1. tetragonal calcium cadmium tungsten oxide CaCdW2O8 [I-4, tetragonal]: HSE06 mean atomic volume 12.9 Å^3/atom
2. wurtzite-stannite copper cadmium germanium sulfide: r²SCAN+rVV10 mean atomic volume 19.5 Å^3/atom; vs measured: volume 19.85 Å³/atom (diffraction)
3. Ruddlesden-Popper Ba3Zr2S7 [I4/mmm, tetragonal]: r²SCAN mean atomic volume 26.9 Å^3/atom; vs measured: volume 26.55 Å³/atom (295 K, diffraction)
4. chalcopyrite BeSiAs2 [I-42d]: r²SCAN mean atomic volume 18.9 Å^3/atom
5. Hf4Bi3Te [Pmmn]: r²SCAN+D4 mean atomic volume 26.4 Å^3/atom
6. orthorhombic CaY2Ge4O12 [Cmme, orthorhombic]: HSE06 mean atomic volume 13.4 Å^3/atom
7. tetragonal Ca-Y compound Ca3Y [P4/nmm, tetragonal]: r²SCAN+rVV10 mean atomic volume 39.9 Å^3/atom
8. monoclinic LiBaSrReN4 [P21/m, monoclinic], spin-unpolarized: r²SCAN mean atomic volume 16.3 Å^3/atom
9. rhombohedral Mn8Fe24Si32C [R3, rhombohedral], spin-unpolarized: r²SCAN mean atomic volume 10.7 Å^3/atom
10. Laves phase U2Fe3Ge: r²SCAN mean atomic volume 15.6 Å^3/atom
11. triclinic Ca16CN8F7 [P-1, triclinic]: HSE06 mean atomic volume 15.7 Å^3/atom
12. TiAg3 [Pmmn]: r²SCAN mean atomic volume 17.0 Å^3/atom